Within rev-vdW-DF2, NiAs-type MgTe [P63/mmc] is found to have a mean atomic volume of 26 Å³/atom. Experimentally, MgTe (P63mc) has a volume of 33.00 Å³/atom (diffraction). Within LDA (VWN), intermetallic YPtAu₄ [F4̄3m] is found to have a density of states within about 0.2 eV of the Fermi energy of 0.550 states/eV per atom. Within HSE06+D3, Hf₂TiSe₆ (hafnium titanium selenide) [C2/m] (uniaxially strained by +0.5% along [010]) is found to have a longest Se bond length in the first coordination shell of 2.669 angstrom and a mean strain normal to the load axis of -0.102 %. In2Ga5P7 [R3m] (+3% uniaxial strain along [0001]) was studied in DFT (r2SCAN), where its unit cell dimension a equals 3.920 angstrom, its unit cell dimension c equals 69.95 angstrom, its density equals 4.255 g/cm3, its mean NN distance equals 2.421 angstrom, its shortest Ga–neighbor distance in the first coordination shell equals 2.390 angstrom and its longest Ga bond length in the first coordination shell equals 2.405 angstrom. CsMnF6 [R-3m] was studied in DFT (PBEsol), where its theoretical electronic band gap equals 0.0 eV. Within MVS, 2H delafossite CuO₂Y (+2.4% biaxial strain parallel to (101̄0)) (remark: doubtful) is found to have a harmonic average of the effective mass of holes over crystal directions of 1.945 m0. Ba2HfSTe2Se [Immm] (+0.8% biaxial strain in the (010) plane) was studied in CHGNet 0.3.0 (machine-learned potential), where its energy relative to the unstrained structure equals 0.609 meV atom⁻¹ and its mean in-plane stress σ_∥ (positive = tensile) equals 0.351 GPa. intermetallic TaNbW₂Co₈ [P3m1] was studied in BEEF-vdW, where its density of states within about 0.4 eV of the Fermi energy equals 1.587 states/eV per atom. Sr₂TiIrO₆ (strontium titanium iridium oxide) [C2/m] was studied in DFT (PBEsol), where its heat of formation equals -2.5 eV atom⁻¹. intermetallic Pt₆Cu₃AlIn₂ [C2/m] was studied in DFT (PBEsol), where its theoretical electronic band gap equals 0.0 eV. BaNiO₈Te₂ [R3̄] (magnetic configuration: parallel) was studied in DFT (PBEsol) (remark: doubtful), where its unit cell dimension c equals 22.14 angstrom. ClF₅K₃Rh [Cm] was studied in hybrid DFT (HSE06), where its density equals 2.587 g/cm3, its mean NN distance equals 2.205 angstrom, its unit cell dimension a equals 11.01 angstrom, its unit-cell parameter b equals 6.223 angstrom, its unit cell dimension c equals 6.703 angstrom and its lattice parameter β (conventional cell) equals 101.4 °. Within PBEsol+SOC, Ti2FeIr2PdZn2 [P-4m2] is found to have a density of states within about 0.2 eV of the Fermi energy of 0.199 states/eV per atom. AlAsInP [P3m1] was studied in SCAN, where its theoretical electronic band gap equals 1.2 eV. Within DFT (r2SCAN), Nb₂MnSe₄ (niobium manganese selenide) [C2/m] (ferromagnetic (001) planes stacked antiferromagnetically) is found to have a density of states within about 0.4 eV of the Fermi energy of 0.331 states/eV per atom and a maximum site-projected spin moment of 4.119 μ_B. PtAg3 [Pm-3m] (+2.4% shear strain between [001] and [110]) was studied in AM05, where its density of states within about 0.2 eV of the Fermi energy equals 0.281 states/eV per atom, its mean Fermi speed equals 8.601 10⁵ m/s, its energy relative to the unstrained structure equals 1.733 meV atom⁻¹ and its tangential stress equals 1.528 GPa.